DFT results

K4ZnAs2 (space group R-3m) (+2% biaxial strain in the (0001) plane, other dimensions held) was studied in HSE06@PBE, where its calculated smallest direct gap equals 1.366 eV.

Within PBE0@PBE, CuAu-ordered Ga2PAs (+2.25% (001) biaxial strain) is found to have a calculated smallest direct gap of 2.221 eV. When GaP0.5As0.5 (alloy, F-43m) is measured, the smallest direct gap is 2.04 eV (polycrystal, 1e+17 carriers per cm³, 300 K, electroreflectance).

sodium hexafluorophosphate (space group Fm-3m) was studied in GW (G0W0@PBEsol), where its calculated band gap equals 12.62 eV.

Within DFT-PBEsol, HfMoC (space group P3m1) is found to have a formation energy of -0.47 eV/atom.

zinc monoxide (space group F-43m) (+3% (111) biaxial strain) was studied in DFT-PBEsol, where its volume equals 12.2 Å³/atom. In experiments on unstrained ZnO (P63mc), the volume is 11.90 Å³/atom (298 K, diffraction).

metallic silver (space group Fm-3m) was studied in SCC-DFTB (tight binding), where its volume equals 19.3 Å³/atom. In experiments on Ag (Fm-3m), the volume is 17.06 Å³/atom (diffraction).

Within DFT-PBEsol, ZrRuPtSi2 (space group I-4m2) is found to have a formation energy of -0.92 eV/atom.

Within MACE-MPA-0 (machine-learned potential), NaCl-type sodium bromide (uniaxially strained by -2% along [001]) is found to have a volume of 27.3 Å³/atom. Experiment gives unstrained NaBr (Fm-3m) a volume of 26.65 Å³/atom (305 K, diffraction).

Within DFT-r2SCAN, NaCl-type lanthanum monosulphide (-0.8% (001) biaxial strain) is found to have a lowest optical phonon at the zone centre (negative if imaginary) of 256.3 cm⁻¹, a resistivity from phonons at 300 K (in the basal plane) of 16.82 μΩ cm, a resistivity from phonons at 300 K (along c) of 18.02 μΩ cm, an electron-phonon coupling constant λ of 0.427 and an electrons' mean free path at 300 K of 6.839 nm. In the lab, unstrained LaS (Fm-3m) shows a resistivity of 25 μΩ cm (295 K). In the lab, unstrained LaS (NaCl type, Fm-3m) shows a resistivity of 30 μΩ cm.

Within DFT-PBEsol, Mg2 S1 Te1 (space group P-4m2) is found to have a volume of 27.4 Å³/atom.

Within PBE0@PBE, diamond cubic Si (space group Fd-3m) (at 2 GPa) is found to have a calculated smallest direct gap of 3.924 eV. In experiments on Si (Fd-3m) at ambient pressure, the smallest direct gap is 3.4 eV (298 K, at Γ).

AuLi (space group P63/mmc) was studied in SevenNet-l3i5 (machine-learned potential), where its lowest optical phonon at the zone centre (negative if imaginary) equals 71.90 cm⁻¹.